When the (110) facet of Co-Fe compound CoFe (No. 221) (11.6 Å thick layer) is calculated with EAM (force field), the γ_surf is 1.75 J/m². When the (111) surface of cubic Ag2O (Pn-3m) (8.3 Å film) is calculated with GGA-PBE, the calculated band gap is 0.52 eV. Measurements on bulk Ag2O (Pn-3m) find a band gap of 1.2 eV (approximate value). When the (010) facet of Hf-Zr-Ni-Al compound HfZr₂Ni₃Al₃ (No. 38) (17.7 Å thick layer) is calculated with GGA-PBEsol, the DOS within ~0.2 eV of E_F is 0.582 states/eV per atom. When Sc substituting for Ti (site 2 of 2) in TaTi2Si3C6 (P3m1) (1 in 6) is calculated with revTPSS (remark: doubtful: the average over energy may be far from the value at the Fermi level itself, and can even change the other way), the DOS within ~0.4 eV of E_F is 0.176 states/eV per atom. When HfZr2TiN4 (Pmm2) is calculated with r²SCAN, the DOS within ~0.4 eV of E_F is 0.347 states/eV per atom. We ran GGA-PBE on the neutral point defect V_Cs in vacancy-ordered double perovskite cesium hexachlorostannate (No. 225) (simulation box of 36 atoms) (remark: doubtful) and found that its total magnetic moment per cell is 0.996 μ_B. We ran r²SCAN on a neutral Si vacancy in Ge3Si (P-4m2) (32-atom cell, Ge-rich) (remark: doubtful: it includes the strain energy of another functional's geometry) and found that its defect formation enthalpy ΔH_f is 3.42 eV. When rhombohedral antimony is calculated with PET-MAD-S 1.6 (machine-learned potential), the V/N is 31.7 A^3/atom. Experimentally, it has a volume of 29.99 Å³/atom (78 K, diffraction). When the (0001) facet of Li-Hg compound LiHg₃ (No. 194) (9.6 Å thick layer) is calculated with r²SCAN+D3(BJ), the work function Φ is 3.87 eV. When ordered Si₀.₈₇₅Ge₀.₁₂₅ (No. 215) is calculated with GGA-PBEsol (remark: doubtful: it includes the strain energy of another functional's geometry), the ΔE_mix vs. Fd-3m Ge and Fd-3m Si is 4.892 meV/atom. When the neutral point defect V_Si (site 3 of 4) in hafnium titanium iridium silicide HfTiIr₂Si₄ (No. 6) (32-atom supercell, elemental reference states) is calculated with r²SCAN, the defect formation enthalpy ΔH_f is -0.77 eV. When the (010) surface of Si2COS (Cc) (9.3 Å film) is calculated with GGA-PBEsol, the γ_surf is 1.13 J/m². We ran PET-OMAD-S (machine-learned potential) on a vanadium-for-tungsten substitution in WMoSe₂Te₂ (No. 156) (1/4 substitution) (remark: doubtful: it includes the strain energy of another functional's geometry) and found that its ΔE_sub is -0.79 eV. We ran SevenNet-0+D3(BJ) (machine-learned potential) on the neutral point defect Oᵢ in ordered In₀.₇₅Ga₀.₂₅Se (No. 156) (32-atom supercell, elemental reference states) and found that its defect formation enthalpy ΔH_f is -0.48 eV. When ordered CsBr₀.₅I₀.₅ (110) (No. 123) (6.2 Å thick layer) is calculated with HSE06@PBE, the calculated band gap is 4.61 eV. When the palladium platinum selenide Pd₃PtSe₈ (No. 148) is calculated with GGA-PBEsol, the enthalpy of formation is -0.29 eV/atom. We ran HSEsol on a 2D sheet of AlB₃N₄ and found that its VBM depth below vacuum is 6.46 eV. When the neutral point defect V_Zr (site 2 of 2) in ordered Zr₀.₇₅Ti₀.₂₅N (No. 123) (referenced to the elemental phases, 32 atoms per supercell, biaxial ε_∥ = +0.75% in (001)) is calculated with GGA-PBE, the defect formation enthalpy ΔH_f is 3.16 eV. When the indium aluminum oxide InAlO₃ (No. 160) is calculated with GGA-PBE, the incompressibility is 182 GPa. We ran GGA-PBEsol on Cd₃F₂BrCl₃ (No. 42) and found that its V/N is 27.4 A^3/atom. We ran GGA-PBE on Al₃As₂Sb (No. 119) and found that its V/N is 25.7 A^3/atom. When Mg₃ZnSi₄N₈ (No. 166) is calculated with GGA-PBE, the V/N is 8.7 A^3/atom. When Ir2Pd (I4/mmm) (under -0.8% of biaxial strain in the (001) plane) is calculated with GGA-PBEsol, the a-axis length is 2.699 Å and the c is 11.65 Å. When the (010) facet of magnesium lanthanum titanium oxide MgLa₂TiO₆ (No. 14) (5.6 Å thick layer) is calculated with DFT-LDA, the electron affinity χ is 2.29 eV. We ran optB88-vdW on a neutral Si-on-Ti antisite in TiNb2TaSi4 (Pmm2) (32-atom cell, from the pure elements) (remark: doubtful: it includes the strain energy of another functional's geometry) and found that its defect formation enthalpy ΔH_f is 2.17 eV. We ran GGA-PBEsol on HfGeO4 (P21/m) and found that its enthalpy of formation is -2.57 eV/atom. We ran HSE on Bi substituting for Se (site 2 of 4) in WMoSe4 (P-3m1) (12.5% Bi) and found that its calculated occupied-unoccupied gap is 0.000 eV. When Si2GeO6 (C222) is calculated with HSE06@PBE, the calculated band gap is 6.40 eV. We ran DFT-LDA on Pb substituting for Ca in rock-salt CaSe (Fm-3m) (1 in 16) and found that its calculated widest gap in the density of states around E_F is 1.932 eV and its calculated occupied-unoccupied gap is 1.932 eV. As measured, undoped CaSe (NaCl type, Fm-3m) has a band gap of 3.85 eV (single crystal, 2 K, indirect, X conduction band to Γ valence band). When the neutral point defect V_Se (next to 1 Hf and 2 Zr) in hafnium zirconium selenide Hf₂ZrSe₆ (No. 12) (27-atom supercell, elemental reference states) is calculated with r²SCAN+D3(BJ), the defect formation enthalpy ΔH_f is 3.70 eV. We ran r²SCAN0 on thallium vanadium sulfide (No. 217) and found that its calculated band gap is 3.54 eV. When it is measured, the band gap is 1.76 eV (cubic, photoconductivity). When the neutral point defect V_Zn in zinc nickel oxide ZnNi₃O₄ (No. 166) (32-atom supercell, elemental reference states) is calculated with GGA-PBEsol (remark: doubtful), the defect formation enthalpy ΔH_f is 2.60 eV.